Simulation summary

[HSE06 hybrid DFT] CdCu2GeS2Te2 (No. 5): net magnetic moment = 0.00 μB/atom
[r2SCAN meta-GGA] Si3Y (No. 139): bulk modulus = 93 GPa
[r2SCAN meta-GGA] Cu8Li3 (No. 2), (1-10) surface plane (remark: on (1−10), O next to Cu and Li, H to Cu): energy of H2O's fragments side by side in r2SCAN = -1.77 eV
[r2SCAN meta-GGA] BaPbBi4Nb4O18 (Amm2), (010) surface: surface energy = 1.05 J/m2
[r²SCANh] BeCd3Mg8S12 (No. 1): net magnetic moment = 0.00 μB/atom
[r2SCAN meta-GGA] Ba3O6Tl2 (No. 139): bulk modulus = 86 GPa
[HSE06 hybrid DFT] CdHgO2 (No. 12): calculated least direct gap = 1.99 eV, calculated band gap with spin-orbit coupling = 2.00 eV
[r2SCAN meta-GGA] CaO4Y2 (No. 62): bulk modulus = 104 GPa
[HSE06 hybrid DFT] La8Sc7AlO24 (P-1): calculated band gap = 5.91 eV
[a hydrogen-like model (on r²SCAN+rVV10's band mass)] MgZnSn2As4 (I-4), interstitial Li (remark: a hydrogen-like estimate): defect's donor level, below the conduction-band bottom = 0.01 eV, defect's deepest level, from the nearer band edge = 0.01 eV
[r2SCAN meta-GGA] Sr3Ga5 (P63/mmc): volume = 24.8 Å³/atom
[r2SCAN meta-GGA] GaNiPu (No. 189): formation energy = -0.51 eV/atom
[r²SCAN+rVV10] AgInSe4Sn (No. 82): bulk modulus = 33 GPa
[r2SCAN meta-GGA] Al2GeZr (No. 139): density = 5.23 g/cm³, energy above competing phases = 36 meV/atom, cohesive energy = 4.66 eV/atom, states at Fermi level = 0.40 per eV per atom
[r²SCAN+rVV10] Hg2In2S (No. 166), (11-20) surface plane: surface energy = 0.53 J/m2
[HSE06 hybrid DFT] CdPSbSr2 (No. 36): calculated least direct gap = 0.99 eV
[r²SCAN+rVV10] Al2Fe3Si3 (No. 2): volume = 11.9 Å³/atom; vs measured: volume 12.54 Å³/atom (293 K, diffraction)
[r²SCAN+rVV10] Cu2GeSe2S (Cmc21): shear modulus = 32 GPa, Young's modulus = 84 GPa
[r2SCAN meta-GGA] LaAsTe (Pnma): bulk modulus = 61 GPa
[HSE06 hybrid DFT] GaInMgO4 (No. 160): calculated least direct gap = 3.93 eV, density = 5.59 g/cm³, energy above competing phases = 26 meV/atom
[r2SCAN meta-GGA] Ga2Nd2Sb (No. 166), (01-15) surface plane: work function = 3.97 eV
[r2SCAN meta-GGA] MgGa2GeN4 (I-42m), neutral Ga vacancy: change of the net moment by a vacancy = 3 μB
[r2SCAN meta-GGA] Sr2La2O5 (Cmcm): formation energy = -3.31 eV/atom
[HSE06 hybrid DFT] KTP-type AsKO5Sn, neutral O vacancy, O-rich regime: formation energy = 2.58 eV